NiCdF6 (R-3), +1% [0001] uniaxial strain | HSE06 hybrid DFT | lattice constant a: 5.082 Å | lattice constant c: 13.96 Å | density: 4.548 g/cm³ | mean distance to the nearest neighbour: 1.832 Å | shortest distance from F to its first shell of neighbours: 1.772 Å | longest distance from F to its first shell of neighbours: 1.772 Å
Ga2S2Te (I41md) | HSE06 hybrid DFT | lattice constant a: 7.149 Å | lattice constant c: 10.27 Å | density: 4.192 g/cm³ | mean distance to the nearest neighbour: 2.351 Å | shortest distance from Ga to its first shell of neighbours: 2.298 Å | longest distance from Ga to its first shell of neighbours: 2.560 Å
Ca4Fe4P4CN3 (I4mm) | DFT (PBEsol) | lattice constant a: 5.121 Å | lattice constant c: 16.24 Å | density: 4.380 g/cm³ | mean distance to the nearest neighbour: 1.968 Å
Mg3Sn4GeO8 (Pm), at 4.5 GPa | rev-vdW-DF2 | lattice constant a: 6.076 Å | lattice constant b: 3.357 Å | lattice constant c: 11.68 Å | density: 5.220 g/cm³ | mean distance to the nearest neighbour: 2.023 Å | shortest distance from Mg to its first shell of neighbours: 1.921 Å
Y6WO12 (R-3), at 4 GPa | r2SCAN meta-GGA | lattice constant a: 9.691 Å | lattice constant c: 9.253 Å | density: 6.019 g/cm³ | mean distance to the nearest neighbour: 2.084 Å | shortest distance from W to its first shell of neighbours: 1.935 Å | longest distance from W to its first shell of neighbours: 1.935 Å; vs experiment: Y6WO12 (Fm-3m) at ambient pressure: density 6000 kg/m³; Y6WO12 (R-3) at ambient pressure: a = 9.751, c = 9.332 Å (diffraction)
LiYbCu2P2 (P-3m1) | r2SCAN meta-GGA | lattice constant a: 3.954 Å | lattice constant c: 6.532 Å | density: 6.929 g/cm³ | mean distance to the nearest neighbour: 2.451 Å
InAlAs2 (P3m1) | HSE06 hybrid DFT | lattice constant a: 4.151 Å | lattice constant c: 6.838 Å | density: 4.746 g/cm³ | mean distance to the nearest neighbour: 2.504 Å
Ca2Au2AsSb (P3m1) | DFT (PBEsol) | lattice constant a: 4.522 Å | density: 8.184 g/cm³ | mean distance to the nearest neighbour: 2.798 Å
Ta5Ni (P4/mmm) | r2SCAN meta-GGA | lattice constant a: 3.259 Å | lattice constant c: 9.503 Å | density: 15.85 g/cm³ | mean distance to the nearest neighbour: 2.778 Å | shortest distance from Ni to another atom: 2.725 Å
Sn3HfSSe7 (Cm) | r²SCAN+rVV10 | lattice constant a: 25.56 Å | lattice constant b: 3.780 Å | lattice constant c: 6.617 Å | density: 5.989 g/cm³ | mean distance to the nearest neighbour: 2.663 Å | β of the conventional cell: 103.9 °
SrZn2F6 (C2/m) | r2SCAN meta-GGA | lattice constant a: 10.21 Å | lattice constant b: 4.012 Å | lattice constant c: 7.397 Å | density: 4.174 g/cm³ | mean distance to the nearest neighbour: 2.046 Å | β of the conventional cell: 119.2 °
Ba2ZnS3 (Pnma) | HSE06 hybrid DFT | lattice constant a: 12.07 Å | lattice constant b: 4.218 Å | lattice constant c: 12.67 Å | density: 4.491 g/cm³ | mean distance to the nearest neighbour: 2.631 Å | shortest distance from S to its first shell of neighbours: 2.320 Å; vs experiment: a = 12.05, b = 4.21, c = 12.65 Å (diffraction, on the paper's own axes), density 4.52 g/cm³ (orthorhombic, calculated from lattice parameters)
ZrTi3B2 (P-1), (100)-plane biaxial strain: +0.75% | r2SCAN meta-GGA | lattice constant a: 5.521 Å | lattice constant b: 5.569 Å | lattice constant c: 6.272 Å | density: 5.019 g/cm³ | mean distance to the nearest neighbour: 2.193 Å | shortest distance from Zr to its first shell of neighbours: 2.484 Å
bismuth-IV, +3% [001] uniaxial strain | DFT (PBEsol) | lattice constant a: 11.18 Å | lattice constant b: 6.609 Å | lattice constant c: 6.731 Å | density: 11.16 g/cm³ | mean distance to the nearest neighbour: 3.310 Å | shortest distance from Bi to its first shell of neighbours: 3.250 Å; vs experiment: Bi (Cmce): a = 4.53, c = 4.87 Å (film, 1 layer, 295 K, STM, on the paper's own axes); unstrained Bi (A7, R-3m): density 9.8 g/cm³ (293 K)
Nb2MnFeIr2Al2 (P-4m2) | DFT (PBEsol) | lattice constant a: 4.280 Å | lattice constant c: 6.069 Å | density: 10.98 g/cm³ | mean distance to the nearest neighbour: 2.621 Å | shortest distance from Fe to its first shell of neighbours: 2.619 Å | longest distance from Fe to its first shell of neighbours: 2.623 Å
CTe2 (carbon ditelluride) (Pbcn), (001)-plane biaxial strain: -2.4% | HSE06+D3 | lattice constant a: 6.459 Å | lattice constant b: 8.379 Å | lattice constant c: 8.308 Å | density: 3.947 g/cm³ | mean distance to the nearest neighbour: 1.896 Å | shortest distance from Te to its first shell of neighbours: 1.896 Å
Co2PtNi2Al5 (P4mm), ordered P4mm structure with 27% unlike-atom pairs | r2SCAN meta-GGA | lattice constant a: 2.832 Å | lattice constant c: 15.04 Å | density: 7.782 g/cm³ | mean distance to the nearest neighbour: 2.481 Å
PbSnS2 (Amm2) | r²SCAN+rVV10 | lattice constant a: 4.147 Å | lattice constant b: 4.101 Å | lattice constant c: 11.65 Å | density: 6.539 g/cm³ | mean distance to the nearest neighbour: 2.635 Å | shortest distance from S to its first shell of neighbours: 2.524 Å; vs experiment: PbSnS2 (teallite, Pnma): density 6.4 g/cm³
Rh2Ni3 (Immm), -0.75% biaxial strain in the (001) plane | DFT (PBEsol) | lattice constant a: 2.582 Å | lattice constant b: 3.484 Å | lattice constant c: 12.91 Å | density: 10.92 g/cm³ | mean distance to the nearest neighbour: 2.515 Å | shortest distance from Ni to its first shell of neighbours: 2.494 Å
W2Se (C2/m) | r2SCAN meta-GGA | lattice constant a: 13.15 Å | lattice constant b: 3.234 Å | lattice constant c: 10.28 Å | density: 13.59 g/cm³ | mean distance to the nearest neighbour: 2.626 Å | β of the conventional cell: 91.76 °
Cu2CdSiS4 (I-42m) | r2SCAN meta-GGA | lattice constant a: 5.457 Å | lattice constant c: 10.25 Å | density: 4.306 g/cm³ | mean distance to the nearest neighbour: 2.236 Å; vs experiment: Cu2CdSiS4 (wurtz-stannite, Pmn21): density 4.258 g/cm³ (300 K, X-ray)
C5H4N2O2 (P21/m), at 2 GPa | r²SCAN+D3(BJ) | lattice constant a: 5.743 Å | lattice constant b: 5.697 Å | lattice constant c: 7.361 Å | density: 1.832 g/cm³ | mean distance to the nearest neighbour: 1.155 Å | shortest distance from C to its first shell of neighbours: 1.075 Å; vs experiment: C5H4N2O2 (P21/m): a = 6.008, b = 6.352, c = 7.483 Å (single crystal, 293 K, single-crystal X-ray diffraction, on the paper's own axes)
CsTcF6 (R-3m), (0001)-plane biaxial strain: -1.5% | r2SCAN meta-GGA | lattice constant a: 5.552 Å | lattice constant c: 15.87 Å | density: 4.053 g/cm³ | mean distance to the nearest neighbour: 2.040 Å | shortest distance from F to its first shell of neighbours: 1.877 Å | longest distance from F to its first shell of neighbours: 1.877 Å
AlGa3P2As2 (Cm), at 2 GPa | r2SCAN meta-GGA | lattice constant a: 12.95 Å | lattice constant b: 3.903 Å | lattice constant c: 6.756 Å | density: 4.426 g/cm³ | mean distance to the nearest neighbour: 2.368 Å | shortest distance from Al to its first shell of neighbours: 2.371 Å